DFT results

crystal  space group  expt.  theory  mean atomic volume [Å3/atom]
rock salt MgO  -  volume 9.34 Å³/atom (296 K, diffraction)  r2SCAN  9.3
zinc-blende ZnS  F-43m  volume 19.78 Å³/atom (diffraction)  r2SCAN  19.6
ordered Mg0.5Zn0.5O  P3m1, trigonal  -  r2SCAN  11.8
GaAlN2  P3m1  -  r2SCAN  10.9